Computed values

With DFT (PBEsol), we obtain for CuGa₂MnPd₄ in #123 (at p = 6 GPa) an electronic density of states near the Fermi level (within about 0.4 eV) of 0.400 states/eV per atom and a highest spin magnetic moment among all atomic sites of 3.649 Bohr magnetons.
Calculations on IrW in #65 with DFT (r2SCAN) yield a cell length a of 6.518 Å, a b-axis length of 6.649 Å, a c-axis lattice parameter of 2.779 Å, a density of 20.74 g/cm³, a mean nearest-neighbour distance of 2.665 Å and a shortest Ir–neighbor distance in the first coordination shell of 2.668 Å.
Calculations on AlAs₂Ga₃N₂ in #6 ((001)-plane biaxial strain: +1%) with MS0 yield an electronic density of states near the Fermi level (within about 0.2 eV) of 0.021 states/eV per atom.
Calculations on Mo3Si5Ge in C2 with hybrid DFT (HSE06) yield an E_f of -0.44 eV atom⁻¹.
Calculations on LaFBr2 in P63/mmc with SevenNet-l3i5+D3(BJ) (machine-learned potential) yield a volume of 26.3 Å^3/atom.
With DFT (r2SCAN), we obtain for Pt₄Si₄TiZr₂ in #71 ([010] axis strained uniaxially by -1.2%) a cell length a of 4.044 Å, a b-axis length of 6.692 Å, a c-axis lattice parameter of 12.97 Å, a density of 10.63 g/cm³, a mean nearest-neighbour distance of 2.501 Å and a shortest Si–neighbor distance in the first coordination shell of 2.357 Å.
With PET-OMat-S (machine-learned potential), we obtain for CsI₆Ta in #12 (remark: without LO-TO splitting) an ω_max(Γ) of 157 1/cm.
Calculations on F₅Fr₂Pt in #123 with mTASK yield a computed band gap of 0.00 eV.
Calculations on AgCo₄Ir in #123 with PET-OMat-S (machine-learned potential) yield an E_f of 0.18 eV atom⁻¹.
With SevenNet-0 (machine-learned potential), we obtain for AuCaF₅ in #2 an incompressibility of 14 GPa.
Calculations on LaPbZr₂ in #63 with MACE-MPA-0 (machine-learned potential) yield a wavenumber of the lowest-lying optical phonon at the Brillouin zone centre (negative if imaginary) of 36.42 1/cm.
With DFT (PBEsol), we obtain for Os₃Pd₄ in #12 (lattice parameters set to Fe₃Pd₄ values) a Debye temperature Θ_D from the average sound velocity of 437.3 K.
With DFT (PBEsol), we obtain for Ca₂O₃Zn in #71 (remark: without LO-TO splitting) an ω_max(Γ) of 464 1/cm.
Experimentally, CaIn2S4 (Fd-3m) has a band gap of 1.98 eV. Calculations on CaIn₂S₄ in #97 with hybrid DFT (HSE06) yield a computed direct band gap of 3.264 eV.
Calculations on Al₂Ca₂O₅ in #71 (lattice parameters set to Sr₂Al₂O₅ values) with DFT (PBEsol) yield a computed direct band gap of 2.127 eV.
Calculations on CrHf₂Pt in #123 with DFT (PBEsol) yield a total magnetic moment per atom of 0.12 μB/atom.
With DFT (r2SCAN), we obtain for RePtS3Se in P3m1 (on the lattice of TaPtS3Se) a computed band gap of 0.00 eV.
With SevenNet-0 (machine-learned potential), we obtain for PtRuTa₂ in #65 a volume of 16.4 Å^3/atom.
Calculations on HfTe₆VZr in #8 (AFM, alternating (010) planes) with r2SCAN+D3(BJ) yield a total magnetic moment per atom of 0.00 μB/atom.
With DFT (LDA), we obtain for Pu₃Si₂ in #127 a computed band gap of 0.00 eV.
Calculations on Cr3Pt4 in I4/mmm with LAK (remark: doubtful: it includes the strain energy of another functional's geometry) yield an E_f of 0.14 eV atom⁻¹.
With revM06, we obtain for Cl₆Cs₂RhTl in #225 a computed direct band gap of 4.518 eV.
As measured, Sr2TiO4 (I4/mmm) has a band gap of 3.46 eV (K2MgF4-type layered perovskite, powder, diffuse reflectance spectroscopy). With HSE03, we obtain for Ruddlesden-Popper Sr2TiO4 in I4/mmm a computed band gap of 3.18 eV.
Calculations on stibivanite (O₅Sb₂V) in #15 (moments aligned ferromagnetically) with LAK (remark: doubtful: it includes the strain energy of another functional's geometry) yield an E_f of -2.02 eV atom⁻¹.